{"formula": "Hf2ZrNbN4", "sg": "I-4m2", "xc": "PET-OMAD-S (machine-learned potential)", "softest optical mode frequency at q = 0 (negative if unstable) [1/cm]": -46.56}
{"formula": "epsilon-TiO", "case": "substitutional cerium on the titanium site (6-fold site), 16.7% Ce-doped", "xc": "GGA-PBEsol", "remark": "doubtful: the average over energy may be far from the value at the Fermi level itself, and can even change the other way", "DOS within ~0.4 eV of EF [states/eV per atom]": 0.762}
{"formula": "Rb2LiTiCl6", "sg": "#164", "xc": "SOGGA", "remark": "doubtful: it includes the strain energy of another functional's geometry", "formation energy [eV per atom]": -1.8}
{"formula": "ordered Ba0.5Sr0.5Te(11-20)", "sg": "#160", "case": "9.4 Å thick", "xc": "GGA-PBEsol", "E_vac − E_CBM [eV]": 2.4}
{"formula": "CdAlSbSe(11-20)", "sg": "#160", "case": "6.5 Å thick", "xc": "mBEEF", "VBM depth below vacuum [eV]": 5.6}
{"formula": "Sc4NiCu2Ga", "sg": "R-3m", "xc": "GGA-PBEsol", "remark": "without LO-TO splitting", "highest Γ-point phonon frequency [1/cm]": 248}
{"formula": "Sc3S4", "sg": "#139", "case": "neutral scandium vacancy (site 2 of 2), 35 atoms per supercell", "xc": "TM", "DOS within ~0.4 eV of EF [states/eV per atom]": 0.177}
{"formula": "Bi3AsSe3O4", "sg": "Amm2", "xc": "PBEsol+D3(BJ)", "remark": "doubtful", "hole effective mass (harmonic mean over directions) [m_e]": 0.436}
{"formula": "NbSiC2(100)", "sg": "#31", "case": "9.5 Å thick", "xc": "HSE", "remark": "doubtful: it includes the strain energy of another functional's geometry", "surface energy per unit area [J m-2]": 1.9}
{"formula": "Nb2B3", "sg": "#15", "case": "substitutional aluminum on the boron site (site 1 of 3), site fraction 1/30", "xc": "r²SCAN+SOC", "remark": "doubtful: it includes the strain energy of another functional's geometry", "substitution energy E_sub [eV]": 3.4}
{"formula": "NaAg2TlSe2(11-20)", "sg": "#164", "case": "8.9 Å thick", "xc": "HISS+SOC", "E_vac − E_CBM [eV]": 3.5}
{"formula": "ZrTi3Nb2Sb2", "sg": "#107", "xc": "GGA-PBEsol", "formation energy [eV per atom]": -0.4}
{"formula": "MgLa2Pd3As4", "sg": "P-4m2", "case": "neutral Pd vacancy (4-fold site), 40-atom cell", "xc": "r²SCAN-L", "DOS within ~0.4 eV of EF [states/eV per atom]": 0.350}
{"formula": "Ti8AlSb2(001)", "sg": "#12", "case": "12.7 Å thick", "xc": "HSE", "DOS within ~0.2 eV of EF [states/eV per atom]": 0.672}
{"formula": "RuRh4Pt4", "case": "film, in (100) orientation,, slab thickness of about 8 Å, surface indexed in the ordered cell", "xc": "GGA-PBEsol", "DOS within ~0.2 eV of EF [states/eV per atom]": 1.525}
{"formula": "BaPdGe2", "sg": "#166", "xc": "GGA-PBEsol", "formation energy [eV per atom]": -0.7}
{"formula": "TiSnSb(100)", "sg": "#70", "case": "8.2 Å thick", "xc": "HSE", "computed VBM–CBM gap [eV]": 0.0}
{"formula": "Rh2Co3Ni(11-20)", "sg": "#156", "case": "7.7 Å thick", "xc": "vdW-DF-cx", "DOS within ~0.2 eV of EF [states/eV per atom]": 1.513, "spin polarization around the Fermi energy [%]": -34.80, "largest local spin magnetic moment μ_spin [μB]": 1.901}
{"formula": "In5N4P", "sg": "Cm", "case": "S substituting for N (site 4 of 4), 1 in 12", "xc": "r²SCAN", "unit-cell parameter a [Å]": 6.404, "b-axis lattice constant [Å]": 3.698, "lattice parameter c [Å]": 15.39, "average bond length at the dopant site (4 nearest neighbors) [Å]": 2.558, "lattice volume change on a per-atom basis [%]": 4.084}
{"formula": "Ba3SiO", "sg": "Imma", "case": "Ge substituting for Si, 1 in 6", "xc": "HSE", "computed widest gap in the density of states around EF [eV]": 0.375, "computed energy gap between occupied and unoccupied states [eV]": 0.375, "lab value": "undoped Ba3SiO (orthorhombic inverse perovskite, Pnma): band gap 0.62 eV (ceramic, 300 K, diffuse reflectance)"}
{"formula": "Fe4PdNi7", "sg": "#2", "xc": "PET-OMat-S (machine-learned potential)", "Hill shear modulus [GPa]": 73.59, "VRH Young's modulus [GPa]": 192.8, "Hill-averaged Poisson ratio": 0.310, "polycrystalline longitudinal elastic wave velocity vl [km s⁻¹]": 5.485, "aggregate shear-wave velocity VS [km s⁻¹]": 2.878, "Debye temperature from elastic constants [K]": 424.1}
{"formula": "Li2Ta3N5", "sg": "#12", "case": "substitutional niobium on the tantalum site (site 2 of 3), 8.33% Nb-doped", "xc": "MS-B86bl", "DOS within ~0.4 eV of EF [states/eV per atom]": 0.145}
{"formula": "Ti2Pt9In", "sg": "#123", "case": "neutral titanium vacancy, 24-atom supercell, elemental reference states", "xc": "r²SCAN", "E_f [eV]": 4.4}
{"formula": "ZrFe2", "sg": "I41/amd", "case": "Sc substituting for Zr, under -1.5% of biaxial strain in the (001) plane, 1 in 8", "xc": "GGA-PBEsol", "substitution energy E_sub [eV]": 0.0}